erniggliite (Tl2As2SnS6): theory against experiment

### Lattice constant a
| source | value | notes |
|---|---|---|
| DFT (r2SCAN) | 6.715 Å | calculated |
| DFT (PBEsol) | 6.652 Å | calculated |
| DFT (PBE) | 6.765 Å | calculated |
| experiment | 6.68 Å | diffraction |

### Lattice constant c
| source | value | notes |
|---|---|---|
| DFT (PBE) | 7.496 Å | calculated |
| DFT (PBEsol) | 7.143 Å | calculated |
| DFT (r2SCAN) | 7.295 Å | calculated |
| experiment | 7.164 Å | diffraction |
| experiment | 7.187 Å | single crystal, 293 K, single-crystal X-ray diffraction |

### Volume
| source | value | notes |
|---|---|---|
| DFT (PBEsol) | 24.88 Å³/atom | calculated |
| optB88-vdW | 26.76 Å³/atom | calculated |
| MACE-MPA-0 (machine-learned potential) | 27.24 Å³/atom | calculated |
| PET-OMAD-S (machine-learned potential) | 24.92 Å³/atom | calculated |
| DFT (PBE) | 27.02 Å³/atom | calculated |
| rev-vdW-DF2 | 25.66 Å³/atom | calculated |
| SevenNet-0 (machine-learned potential) | 27.03 Å³/atom | calculated |
| PW91 | 26.78 Å³/atom | calculated |
| DFT (r2SCAN) | 25.93 Å³/atom | calculated |
| PET-MAD-S 1.6 (machine-learned potential) | 26.07 Å³/atom | calculated |
| r2SCAN+rVV10 | 25.16 Å³/atom | calculated |
| DFT (LDA) | 23.76 Å³/atom | calculated |
| experiment | 25.17 Å³/atom | diffraction |

### Density
| source | value | notes |
|---|---|---|
| rev-vdW-DF2 | 5.12 g/cm³ | calculated |
| DFT (r2SCAN) | 5.063 g/cm³ | calculated |
| r2SCAN+rVV10 | 5.22 g/cm³ | calculated |
| DFT (PBE) | 4.858 g/cm³ | calculated |
| DFT (PBEsol) | 5.276 g/cm³ | calculated |
| experiment | 5.24 g/cm³ | erniggliite, X-ray density |

### Band gap
| source | value | notes |
|---|---|---|
| DFT (PBEsol) | 0.91 eV | calculated |
| DFT (r2SCAN) | 1.25 eV | calculated |
| hybrid DFT (HSE06) | 1.67 eV | calculated |
| DFT (LDA) | 0.86 eV | calculated |
| HSE06 with spin-orbit coupling | 1.64 eV | calculated |
| DFT (PBE) | 0.98 eV | calculated |
| GW (G0W0@PBE) | 1.68 eV | calculated |
| GLLB-SC | 1.99 eV | calculated |
| PW91 | 0.97 eV | calculated |
| r2SCAN+rVV10 | 1.25 eV | calculated |
| HSE06@PBE | 1.67 eV | calculated |
| rev-vdW-DF2 | 0.89 eV | calculated |
| optB88-vdW | 0.79 eV | calculated |
| experiment | 1.68 eV | powder, diffuse reflectance |